When 4H-Ag (P63/mmc) (started as P63/mmc) is calculated with r2SCAN meta-GGA, the electronic DOS in a window of about ±0.2 eV centered on the Fermi energy is 0.258 states/eV per atom.
When Cu2HgSiSe4 (I-4) (at 2 GPa) is calculated with GGA-PBEsol, the cell volume per atom is 22 Å³ per atom.
In the lab, NbN (Fm-3m) shows a C44 of 117 GPa (295 K, neutron scattering), a Poisson's ratio of 0.26 (sound velocity) and a Debye temperature of 363 K (calorimetric, heat capacity). In the lab, NbN (hexagonal epsilon-NbN, P63/mmc) shows a longitudinal speed of sound of 8.77 km/s (ceramic, 300 K, ultrasonic interferometry) and a transverse speed of sound of 4.91 km/s (ceramic, 300 K, ultrasonic interferometry). When δ-NbN is calculated with GGA-PBEsol, the second-order elastic constant C44 is 79.75 GPa, the ν_H is 0.321, the polycrystalline longitudinal sound velocity is 7.830 km/s, the speed of sound (shear waves, polycrystal) is 4.022 km/s and the elastic-constant Debye temperature T_D is 612.6 K.
We ran GGA-PBE on Ta2TiC3 (Immm) and found that its density ρ is 11.31 g/cc, its nearest-neighbor distance averaged over all atoms is 2.206 Å, its unit-cell parameter a is 3.140 Å, its b-axis length is 4.431 Å, its c lattice constant is 9.409 Å and its Ta-site bond length averaged over the 6 nearest neighbours is 2.223 Å.
When YSc3Al3N7 (R3m) is calculated with PET-OMAD-S (machine-learned potential), the ΔE_f is -1.6 eV per atom.
We ran PET-OMat-S (machine-learned potential) on VCrMo4N6 (P3m1) and found that its bulk modulus B is 315 GPa.
When ZnRh (Pm-3m) is calculated with PET-OMat-S (machine-learned potential), the ΔE_f is -0.4 eV per atom.
When an isolated sheet of ordered GaTe0.5Se0.5 (uniaxially strained by +4.5% along a shortest lattice vector) is calculated with DFT-LDA (remark: without LO-TO splitting), the highest phonon wavenumber at q = 0 (without LO–TO splitting) is 296 cm⁻¹.
Experiment gives unstrained Ba2YNbO6 (Fm-3m) a band gap of 3.8 eV (powder, diffuse reflectance). We ran HSE06@PBE on Ba2YNbO6 (Fm-3m) ((111) in-plane biaxial strain of +2%, no out-of-plane cell relaxation) and found that its calculated lowest direct bandgap is 4.735 eV.
We ran PBE+U on AgFeNbO4 (P4_122) and found that its largest local magnetic moment (spin contribution) is 3.730 μ_B.
We ran GGA-PBEsol on 6H-SiC (initial symmetry P63mc, configuration 2) and found that its energy relative to the R3m phase is -0.29 meV per atom.
We ran HSEsol on Mn2SeTe (R3m) (spins alternating (10-10) planes) and found that its largest local magnetic moment (spin contribution) is 4.264 μ_B.